Computed values

ZnMnFe4O8 in F-43m; r2SCANh; r2SCANh band gap: 1.51 eV; ΔE_g (smallest vertical gap minus band gap, r²SCANh): 0.00 eV
Co2MnAl in Fm-3m; r2SCAN; shear elastic modulus: 118 GPa; tensile modulus: 295 GPa
Li2MnO2 in P-3m1; r2SCAN+U; cell volume per atom: 9.2 Å³ per atom [observed: volume = 9.38 Å³/atom (diffraction)]
double perovskite Cs2NaScF6; r2SCAN; bulk modulus: 41 GPa
cubic gallium phosphide; r2SCAN+rVV10; formation energy: -0.52 eV/atom [observed: formation enthalpy = -24.9 kcal/mol, or -0.54 eV/atom (sphalerite, 298 K, from cell with black phosphorus, emf)]
Ni2Mn3O8 in C2/m; r2SCAN+U; shear elastic modulus: 81 GPa; tensile modulus: 207 GPa
Ca2SF2(01-11) surface in P-3m1; r2SCAN; ionization potential: 5.10 eV
MgBe2H6 in C2/c; r2SCAN+rVV10; formation energy: -0.14 eV/atom